compound, space group, system, functional, remark, result, expt.
C6H4Br2O2Se, "Pc, monoclinic", P = 1 GPa, r2SCAN+D3(BJ), doubtful, effective mass of electrons 1.04 m_e, -
V2Cu3Ni3, Pmmm, -, PET-OMat-S (machine-learned potential), -, E_f 0.08 eV/atom, -
Hf5TiC4N2, "C2/m, monoclinic", -, DFT (r2SCAN), -, theoretical E_gap 0.00 eV, -
TeAs2, P-3m1, -, SCAN+rVV10, -, volume 24.2 A^3/atom, -
Zn2Hf7O16, "R-3, rhombohedral", -, SevenNet-0 (machine-learned potential), without LO-TO splitting, highest optical phonon frequency at Γ 762 1/cm, -
BeHgZn2Te2Se2, "P1, triclinic", -, hybrid DFT (HSE06), -, volume 25.6 A^3/atom, -
CrCo6Sn, "P4/mmm, tetragonal", -, DFT (LDA), -, magnetic moment per atom 0.00 μ_B/atom, -
Ti2Cu3, I4/mmm, -, DFT-PBEsol, -, volume 13.4 A^3/atom, volume 13.77 Å³/atom (diffraction)
Cs4CdZnSn2, "C2/m, monoclinic", -, PBEsol+D3(BJ), doubtful: it includes the strain energy of another functional's geometry, E_f -0.19 eV/atom, -
SiS, C2/m, -, DFT (LDA), -, volume 22.0 A^3/atom, -
C3H9Br2IS, "C2/c, monoclinic", P = 4 GPa, hybrid DFT (HSE06), -, theoretical E_gap 3.37 eV, -
LiTlO, "Pmmn, orthorhombic", -, hybrid DFT (HSE06), -, theoretical smallest direct gap 1.794 eV; isotropic shear modulus μ (Hill approximation) 11.84 GPa; modulus of elasticity (Hill average) 29.89 GPa; ν_VRH 0.262; aggregate compressional wave velocity VP 2.241 km s⁻¹; S-wave velocity of the polycrystalline material 1.273 km s⁻¹, -
Ba2ScBiHf2O9, Cmmm, -, hybrid DFT (HSE06), -, E_f -3.07 eV/atom, -
Ba2RuFeO6, Fm-3m, -1.5% uniaxial strain along [111], DFT-PBEsol, -, magnetic moment per atom 0.66 μ_B/atom, -
VSTe, "I212121, orthorhombic", -, DFT (r2SCAN), -, volume 29.3 A^3/atom, -
ordered PtSe1.6Te0.4, "P3m1, trigonal", -, DFT (r2SCAN), -, density of electronic states g(E) within roughly 0.4 eV on either side of the Fermi level 0.280 states/eV per atom, -
RbMgSb, P4/nmm, -, DFT (r2SCAN), -, c13 12.92 GPa; c33 31.91 GPa; c44 9.12 GPa; ν_VRH 0.244; aggregate compressional wave velocity VP 3.311 km s⁻¹; S-wave velocity of the polycrystalline material 1.925 km s⁻¹, -
Hf2Pt2Co2ZnGa, "P-4m2, tetragonal", +0.75% uniaxial strain parallel to [110], DFT-PBEsol, -, unit cell dimension a 4.388 angstrom; cell length c 6.118 angstrom; crystal density 14.10 g/cm³; mean nearest-neighbour distance 2.671 angstrom; minimum first-shell distance around Hf 2.668 angstrom; longest center-to-vertex distance in the Hf coordination polyhedron 2.681 angstrom, -
Ti2Si2WC5, P3m1, -, WC, -, density of electronic states g(E) within roughly 0.2 eV on either side of the Fermi level 0.382 states/eV per atom, -
GdAgS2, "R-3m, rhombohedral", -, DFT-PBEsol, -, c44 9.87 GPa; largest local magnetic moment (spin contribution) 6.745 μB; ν_VRH 0.384; aggregate compressional wave velocity VP 3.922 km s⁻¹; S-wave velocity of the polycrystalline material 1.704 km s⁻¹; Debye temperature from elastic constants 209.3 K, -
C16H20S2, "P-1, triclinic", -, r2SCAN+D3(BJ), -, volume 9.1 A^3/atom, -
Hf3Co2Ni3, P-62m, -, MS-B86bl, -, E_f -0.37 eV/atom, -
RbAuSe, "Cmcm, orthorhombic", -, GW (G₀W₀@PBE), -, theoretical E_gap 2.81 eV, -
Mo3Rh, Pm-3n, +0.75% biaxial strain in the (110) plane, DFT-PBEsol, -, volume 15.1 A^3/atom, -